Calculated properties

Within PET-OMAD-S (machine-learned potential), CsKS2 in P-62m is found to have a bulk modulus of 18 GPa.
Within AM05, CoNiSi2Yb in F222 (remark: 4f moments left out) is found to have a largest spin moment on one atom of 0.000 μB.
Pt replacing Ag (PtAg) in chalcopyrite AgGaS2 in I-42d (dopant: Pt, 25%) was studied in AM05, where its net spin moment of the cell equals 0.906 μB and its largest spin moment on one atom equals 0.426 μB.
Within r2SCAN+SOC, an Al2LaY4(10-11) slab in R-3m (film 13.5 angstroms in thickness) is found to have a density of states within about 0.2 eV of the Fermi level of 1.282 states/eV per atom.
Within PBEsol, a thin (110)-oriented layer of GaMg4Zn (ca. 12 Å thick) is found to have a work function of 3.8 eV.
Within rigid-ion Morse (force field), a BaFe2O6Sr2(101) slab in I4/mmm (film 7.6 angstroms in thickness) (remark: not the ground state) is found to have a surface energy of 1.0 J/m².
Within N12, AuTi2V in Ama2 is found to have a calculated band gap of 0.0 eV.
AgCuFe2Pd6 in Cm was studied in EAM (force field), where its shear modulus (Hill average) equals 46.14 GPa, its Young's modulus (Hill average) equals 127.0 GPa, its highest zone-centre vibration of the computed cell equals 231.6 cm⁻¹, its Poisson's ratio (Hill average) equals 0.376, its longitudinal speed of sound in a polycrystal equals 4.632 km/s and its transverse speed of sound in a polycrystal equals 2.064 km/s.
Within PBEsol, GaNZr2 in R3m is found to have a volume of 16 Å³ per atom.
Within HSE06, Pb substituting for Sn in Hf2SnGeO8 in Cmm2 (1 in 4) is found to have a substitution energy of 3.0 eV.
an AuIn2Pd8(001) slab in Immm (film 6.0 angstroms in thickness) was studied in HISS, where its density of states within about 0.2 eV of the Fermi level equals 0.295 states/eV per atom.
Within SG4, Al3CuLa2Zn4 in P-4m2 is found to have a density of states within about 0.4 eV of the Fermi level of 0.495 states/eV per atom.
Within r2SCAN, the (001) surface of IrAsTe in P213 (6.2 Å film) is found to have a surface energy of 1.0 J/m².
Within r2SCAN+SOC, Nb replacing Hf (NbHf) (site 1 of 2) in Hf4Se10Ta in P-1 (substituted fraction x = 1/8) is found to have a density of states within about 0.4 eV of the Fermi level of 0.323 states/eV per atom.
an AlAsInP(100) slab in Pmm2 (film 10.2 angstroms in thickness) was studied in r2SCAN, where its electron affinity equals 4.2 eV.
Hf substituting for Zr (site 2 of 3) in Zr3Ti3NbN7 in R3m (16.7% Hf) was studied in PBEsol, where its density of states within about 0.4 eV of the Fermi level equals 0.387 states/eV per atom.
CoTaTe5 in Cmcm was studied in r2SCAN, where its density of states within about 0.4 eV of the Fermi level equals 0.479 states/eV per atom.
Within MS0, a Pt2SiSr(11-20) slab in P6222 (film 7.2 angstroms in thickness) is found to have a work function of 3.8 eV.
Within r2SCAN, BFe2 in I4/mcm is found to have a density of states within about 0.2 eV of the Fermi level of 0.464 states/eV per atom, a spin polarisation near the Fermi level of -52.81 % and a largest spin moment on one atom of 2.499 μB. In the lab, BFe2 (I4/mcm) shows an ordered moment of 1.9 μB (tetragonal CuAl2-type, for Fe).
Within r2SCAN, the (010) surface of AuAsTe in Cm (10.0 Å film) is found to have a work function of 4.8 eV.
Within r2SCAN, Ta12RhAuSb2 in Pmm2 is found to have a density of states within about 0.4 eV of the Fermi level of 0.761 states/eV per atom and an energy of mixing from Ta6RhSb and Ta6AuSb in the P-4m2 structure of -2.664 meV/atom.
W replacing Ta (WTa) in MnNb2Ta2 in I4/mmm (substituted fraction x = 1/10) was studied in PBEsol, where its substitution energy equals 0.3 eV.
Within LDA, the (110) surface of Mg2Nb2O7 in C2/m (10.4 Å film) (remark: doubtful: it includes the strain energy of another functional's geometry) is found to have a surface energy of 1.0 J/m².
A neutral Au vacancy (site 3 of 4) in Au4InSi in P-1 (36-atom cell, from the pure elements) was studied in r2SCAN (remark: doubtful: it includes the strain energy of another functional's geometry), where its formation energy equals 0.3 eV.
Within HSE12s, a CuPd3Zn(010) slab in Cmcm (film 8.3 angstroms in thickness) is found to have a work function of 4.9 eV.
a EuRbS2(11-20) slab in R-3m (film 8.3 angstroms in thickness) was studied in HISS, where its calculated band gap equals 1.8 eV.
Within PBEsol, W replacing Sc (WSc) in CsCl-type CoSc (substituted fraction x = 1/16) (remark: doubtful: the moment doesn't fit the electron count, so bands are partly filled on this k-mesh) is found to have a net spin moment of the cell of 3.559 μB and a largest spin moment on one atom of 0.371 μB.
Within PBEsol, a thin (110)-oriented layer of NbPd2Pt4 (thickness: approx. 11 Å, indexing: ordered cell) is found to have a density of states within about 0.2 eV of the Fermi level of 0.730 states/eV per atom.
Within r2SCAN, FeO4Rb2Tl in I-4 (remark: not the ground state) is found to have a mean electron effective mass of 0.31 electron masses.
Within WC, a MoNb2(001) slab in I4/mmm (film 9.7 angstroms in thickness) is found to have a work function of 3.8 eV.
Neutral Ar at an interstitial site (Ar_i) in Se4Ta in C2/c (supercell of 30 atoms, under selenium-rich conditions) was studied in HSE06 (remark: doubtful: it includes the strain energy of another functional's geometry), where its formation energy equals 2.0 eV.
A neutral O vacancy (VO) in LiO in P-6m2 (48 atoms per supercell) was studied in r2SCAN (remark: doubtful: the cell, or its vacuum, may be too small for this result), where its largest shift of a host atom equals 1.643 Å.